Computed values

formula & space group & case & theory & remark & result & observed \\
\hline
Co$_{3}$SiU$_{2}$ & #194 & nonmagnetic calculation & DFT-r2SCAN & - & formation energy from the elements -0.35 eV atom⁻¹ & - \\
MgO$_{8}$Sb$_{4}$ & #2 & - & DFT-r2SCAN & - & volumetric mass density 5.66 g cm⁻³; energy above the lowest-energy combination of other phases 257 meV atom⁻¹; cohesive energy of the solid 4.14 eV atom⁻¹ & - \\
CdCsSe$_{3}$Y & #63 & - & r2SCAN+rVV10 & - & V/N 31.1 Å^3/atom & volume = 30.91 Å³/atom (153 K, diffraction) \\
MoSc$_{2}$ & #129 & - & DFT-r2SCAN & - & formation energy from the elements 0.04 eV atom⁻¹ & - \\
CaPd$_{4}$Si$_{2}$ & #136 & - & DFT-r2SCAN & - & net spin moment 0.00 μB per atom & - \\
CdCu$_{2}$GeTe$_{4}$ & #82 & - & r2SCAN+rVV10 & - & V/N 28.2 Å^3/atom & - \\
As$_{2}$O$_{7}$SrZn & #14 & - & DFT-HSE06 & - & formation energy from the elements -1.80 eV atom⁻¹ & - \\
vivianite-type Ni$_{3}$(PO$_{4}$)$_{2}$·8H$_{2}$O(010) surface & - & - & r2SCAN+U+rVV10 & - & γ$_{surf}$ 0.34 J/m² & - \\
O$_{6}$Ru$_{2}$Y(0001) surface & #162 & - & DFT-r2SCAN & - & γ$_{surf}$ 1.23 J/m² & - \\
Be2GeSiP4 & I-4 & - & DFT-r2SCAN & - & shallow-donor binding energy in the hydrogenic effective-mass approximation 44.9 meV; effective donor Bohr radius a$_{D}$ 15.5 Å; static permittivity ε$_{s}$ in the screened Coulomb potential of a point charge 10.3 & - \\
Al$_{4}$Y$_{3}$ & #71 & - & DFT-r2SCAN & - & formation energy from the elements -0.50 eV atom⁻¹ & - \\
Ag2CdSiSe3S & Cm & - & r2SCAN+rVV10 & - & formation energy from the elements -0.44 eV atom⁻¹ & - \\
AsS$_{6}$Sb$_{3}$ & #26 & - & DFT-r2SCAN & - & modulus of elasticity in shear 13 GPa; Young's modulus 31 GPa & - \\
CaO$_{6}$V$_{3}$ & #71 & - & DFT-r2SCAN & - & volumetric mass density 4.49 g cm⁻³; energy above the lowest-energy combination of other phases 96 meV atom⁻¹; cohesive energy of the solid 6.06 eV atom⁻¹ & - \\
ordered Hf$_{0.8}$Ti$_{0.2}$C & #87 & - & DFT-r2SCAN & - & volumetric mass density 11.31 g cm⁻³; energy above the lowest-energy combination of other phases 35 meV atom⁻¹; cohesive energy of the solid 7.88 eV atom⁻¹; total DOS at the Fermi energy 0.12 per eV per atom & - \\
AgO$_{48}$Pb$_{16}$Ti$_{3}$Zr$_{12}$ & #1 & - & DFT-r2SCAN & the magnetic order is undecided & net spin moment 0.01 μB per atom & - \\
BiSb$_{3}$Te$_{6}$ & #8 & - & r2SCAN+rVV10 & - & net spin moment 0.00 μB per atom & - \\
BaMn$_{2}$P$_{2}$ & #139 & - & DFT-HSE06 & - & calculated E$_{g}$^dir 1.22 eV & - \\
K24Ag7InF48 & P-1 & - & DFT-r2SCAN & - & calculated electronic band gap 1.26 eV & - \\
Pd$_{15}$Th$_{4}$Zn(115) surface & #123 & - & PET-MAD & - & non-dissociative H$_{2}$ adsorption energy for structures optimised and evaluated with a machine-learning interatomic potential -0.25 eV & - \\
ordered Ba$_{0.5}$Ca$_{0.5}$I$_{2}$ & #13 & - & derived from HSE06, and from the study of self-trapping (r2SCAN+rVV10, with the carrier's self-interaction removed), with any spin-orbit correction & - & calculated conduction band minimum relative to the small hole polaron level, with any spin-orbit correction to E$_{g}$ 2.94 eV & - \\
cinnabar (mercuric sulfide) & #154 & sodium-on-mercury substitution & the study of a defect (r2SCAN+rVV10, against HSE06's band edges) & - & defect formation energy E$_{f}$ (E$_{F}$ at midgap, most favorable chemical potentials) 0.33 eV & - \\
BeMgSe$_{2}$ & #122 & tin-on-selenium substitution & the study of a defect (r2SCAN, against HSE06's band edges) & - & defect formation energy E$_{f}$ (E$_{F}$ at midgap, most favorable chemical potentials) 3.08 eV & - \\
Y2NiGaGe5 & Amm2 & (001) surface & RPBE & - & RPBE E$_{ads}$(N$_{2}$, molecular) -0.44 eV & - \\
Ni$_{7}$Pt$_{4}$ & #2 & - & DFT-r2SCAN & - & modulus of elasticity in shear 88 GPa; Young's modulus 231 GPa & - \\
Ba3LaIn4 & P4/mmm & (110) surface & DFT-r2SCAN & - & γ$_{surf}$ 0.55 J/m² & - \\
InSnO2 & R-3m & - & r2SCAN+rVV10 & - & formation energy from the elements -1.46 eV atom⁻¹ & - \\
NdZnPO & R-3m & - & DFT-r2SCAN & 4f moments left out & net spin moment 0.00 μB per atom & saturation moment per atom = 0.42 μB (trigonal rhombohedral bilayer triangular lattice, single crystal, in a saturating field, magnetization) \\
discandium carbide (Sc$_{2}$C) & #166 & (10$\bar{1}$4)-oriented surface & DFT-r2SCAN & - & electron work function 3.07 eV & - \\
corundum-type Mg$_{4}$Nb$_{2}$O$_{9}$(10$\bar{1}$4) surface & - & - & DFT-r2SCAN & - & γ$_{surf}$ 1.29 J/m² & - \\
Rb$_{2}$S$_{4}$Zn$_{3}$ & #72 & - & r2SCAN+rVV10 & - & volumetric mass density 3.90 g cm⁻³; energy above the lowest-energy combination of other phases -28 meV atom⁻¹; cohesive energy of the solid 3.27 eV atom⁻¹ & - \\
Mo$_{2}$NbO$_{6}$ & #102 & - & r2SCAN+U & - & maximum on-site magnetic moment 1.68 μB; J$_{s}$ 0.00 T & - \\